r²SCAN+rVV10 gives PbTeO3 in P41 a density of 7.62 g/cm³, an energy above competing phases of -13 meV/atom and a cohesive energy of 4.10 eV/atom. Experiment gives PbTeO3 (cubic) a density of 7.51 g/cm³ (X-ray density).

r2SCAN predicts that Hf₅Sr₂₄SiO₃₆ in P3̄ has a formation energy of -3.17 eV per atom.

HSE06 predicts that Ga₂CuSbTe₂ in I4̄m2 has a calculated band gap of 0.59 eV.

r2SCAN gives Zr₇TiMo₄O₄₈P₈ in P1 an electronic permittivity by r2SCAN of 3.17.

r²SCAN+rVV10 predicts that SiS₂ in P6₃mc has a density of 2.79 g/cm³, an energy above competing phases of 100 meV/atom and a cohesive energy of 4.30 eV/atom. In the lab, SiS2 (Ibam) shows a cohesive energy of 4.21 eV per atom (heats of formation). In the lab, SiS2 (orthorhombic, Ibam) shows a density of 2.04 g/cm³.

RPBE gives the (100) surface of Fe13Ge3 in Pm-3m an adsorption energy of H by RPBE of -0.311 eV, an adsorption energy of CO by RPBE of -1.38 eV and an adsorption energy of H less that of CO by RPBE of 1.07 eV.

r2SCAN predicts that a (101)-oriented Pt₂CeSi₂ surface in P4/nmm has a surface energy of 1.47 J/m².

r2SCAN gives Gd16Bi15GaO48 in R3 (remark: the magnetic order is undecided) a magnetic moment of 0.00 μB per atom.

r2SCAN predicts that a neutral Sr vacancy in In₅Pd₂Sr in Immm has a change of the net moment by a vacancy of 0.00 μB.

r²SCAN+D4 gives the (001) surface of PtTeSe in P21/m a work function of 4.58 eV.

r2SCAN predicts that MgO has a volume of 9.2 Å³ per atom. In experiments on it, the volume is 9.35 Å³/atom (300 K, diffraction).

HSE06 predicts that CdMg₇Ag₁₆O₃₂ in I4̄ has a magnetic moment of 0.00 μB per atom.

r2SCAN predicts that hcp Zn in P63/mmc has a formation energy of 0.00 eV per atom.

r2SCAN predicts that LiAg3 in Pm-3m has a magnetic moment of 0.00 μB per atom.

r²SCAN+rVV10 gives a (100)-oriented Pd₅Hf surface in C2/m a work function of 4.67 eV.

r²SCAN, against HSE06's band edges gives interstitial Se in Ti₃Ba₄O₁₀ in Fmm2 a defect's donor level, below the conduction-band bottom of 2.40 eV and a defect's deepest level, from the nearer band edge of 1.44 eV.